| compound | symmetry | case | method | remark | result | experimental value |
|---|---|---|---|---|---|---|
| Ti$_3$Ru$_4$Al | Pmmm | - | BEEF-vdW | - | density of states within about 0.4 eV of the Fermi level 0.410 states/eV per atom | - |
| ordered W$_{0.8}$Mo$_{0.2}$S$_{1.2}$Te$_{0.8}$ | - | Br incorporated on the S sublattice (site 2 of 6) in a sheet, 1 of 18 replaced | DFT (LDA) | doubtful: it includes the strain energy of another functional's geometry | substitution energy 1.48 eV | - |
| ordered BeHg$_{0.5}$Zn$_{0.5}$S$_2$ | Cm | neutral Hg monovacancy, supercell of 32 atoms | r2SCAN+rVV10 | - | calculated widest gap near the Fermi level 2.207 eV; calculated gap between filled and empty levels 0.000 eV | - |
| Zr$_6$RhSn | Pm-3 | - | DFT-PBEsol | - | density of states within about 0.4 eV of the Fermi level 1.103 states/eV per atom | - |
| CoPd | P-6m2 | - | HSE12s | - | net magnetic moment 1.26 μB/atom | CoPd (alloy, Fm-3m): saturation moment per atom = 1.165 μB (magnetic induction) |
| ordered Mg$_{0.25}$Hg$_{0.5}$Zn$_{0.25}$S | R3m | - | DFT-r2SCAN | - | volume 23.5 Å³/atom | - |
| HfNbZr$_2$Ti$_4$As$_4$ | Amm2 | - | DFT-HSE06 | - | formation energy -1.02 eV/atom | - |
| MgScZr2 | - | (110) film, about 9 Å thick, with Zn for the outermost Mg | DFT-HSE06 | - | calculated band gap 0.00 eV | - |
| FeIr$_2$ (100) surface | C2/m | 9.3-Å-thick slab | r2SCAN+rVV10 | not the ground state | density of states within about 0.2 eV of the Fermi level 0.990 states/eV per atom; spin polarisation near the Fermi level -2.04 %; largest spin moment on one atom 3.205 μB | - |
| ordered Ba$_{0.5}$Sr$_{0.5}$GaAl | P4mm | neutral Ga monovacancy (site 2 of 2), 24-atom supercell, referenced to the pure elements | r2SCAN+SOC | - | formation energy 2.07 eV | - |
| MgLaPt | P4/nmm | - | DFT-r2SCAN | - | volume 23.6 Å³/atom | - |
| M'-GdTaO$_4$ | - | Te incorporated on the Ta sublattice, 1 of 4 replaced | SevenNet-l3i5+D3(BJ) (machine-learned potential) | - | substitution energy 7.05 eV | - |
| VTiSi$_4$ (110) surface | F222 | 8.1-Å-thick slab | DFT-r2SCAN | - | density of states within about 0.2 eV of the Fermi level 0.583 states/eV per atom | - |
| IrPd$_3$Ni$_4$Si$_8$ | Cm | neutral C interstitial, 32-atom supercell, referenced to the pure elements | MS1 | doubtful: it includes the strain energy of another functional's geometry | formation energy 2.59 eV | - |
| Sr$_2$Ir$_2$InSi | P4mm | - | rev-vdW-DF2 | - | density of states within about 0.4 eV of the Fermi level 0.472 states/eV per atom | - |
| In$_5$GaP$_5$As | P3m1 | C incorporated on the P sublattice (site 4 of 5), 1 of 20 replaced | MACE-MPA-0 (machine-learned potential) | - | substitution energy 2.69 eV | - |